{"formula": "MoS4W", "sg": "P-6m2", "case": "-1% uniaxial strain along [1-100]", "xc": "PET-MAD-S 1.6+D3(BJ) (machine-learned potential)", "average volume per atom [Å³/atom]": 17.8}
{"formula": "NbW2MoS8", "sg": "P3m1", "xc": "GFN1-xTB (tight binding)", "near-Fermi-level density of states (DOS, window half-width ≈ 0.4 eV) [states/eV per atom]": 0.253}
{"formula": "MoO12W3", "sg": "R-3", "xc": "GGA-PBE", "average volume per atom [Å³/atom]": 14.0}
{"formula": "trigonal Se", "sg": "P3221", "case": "-2.4% biaxial strain in the (0001) plane", "measured": "unstrained Se (grey, P3121): density = 4.8 g/cm³ (298 K); unstrained Se (grey, hexagonal (A8), P3121): a = 4.364, c = 4.959 Å (293 K)", "xc": "PBE+D3(BJ)", "a-axis lattice constant [Å]": 3.964, "unit-cell parameter c [Å]": 5.204, "ρ_calc [g/cm3]": 5.556, "average nearest-neighbour interatomic distance [Å]": 2.457, "min. Se–1NN distance [Å]": 2.457, "d_max from Se to its first coordination shell [Å]": 2.457}
{"formula": "AuNb", "sg": "P4/nmm", "xc": "MACE-MPA-0 (machine-learned potential)", "single-crystal elastic constant C44 [GPa]": 46.74, "Hill-averaged Poisson ratio": 0.384, "polycrystalline longitudinal sound velocity [km/s]": 3.767, "isotropic aggregate V_S [km/s]": 1.634, "Θ_D (elastic) [K]": 208.6}
{"formula": "CdCrDy4", "sg": "F-43m", "xc": "GGA-PBE", "a-axis lattice constant [Å]": 13.69}
{"formula": "GeO4Si", "sg": "Cmmm", "xc": "revPBE+D3(BJ)", "average volume per atom [Å³/atom]": 8.7}
{"formula": "CoAg2Cu", "sg": "Pmm2", "case": "+1.5% biaxial strain in the (001) plane", "xc": "PET-OMat-S (machine-learned potential)", "average volume per atom [Å³/atom]": 15.0}
{"formula": "WS3", "sg": "P4/nmm", "xc": "rVV10", "calculated E_gap [eV]": 0.00}
{"formula": "Br6RhRu", "sg": "P-31m", "xc": "PBE+D3(BJ)", "ΔE_f [eV atom⁻¹]": -0.53}
{"formula": "Ca3Ni2Al7", "sg": "R-3m", "xc": "GGA-PBE", "magnetic moment [μB per atom]": 0.00}
{"formula": "GdN", "sg": "Fm-3m", "case": "-4.5% biaxial strain in the (001) plane, other dimensions held", "measured": "GdN (Fm-3m): ordered moment = 7 μB (film, 79.4 nm, for Gd, SQUID saturation magnetisation)", "xc": "GGA-PBE", "near-Fermi-level density of states (DOS, window half-width ≈ 0.2 eV) [states/eV per atom]": 0.091, "electron spin polarization in an energy window around E_F [%]": 45.74, "largest single-site spin moment (m_max) [μB]": 6.931}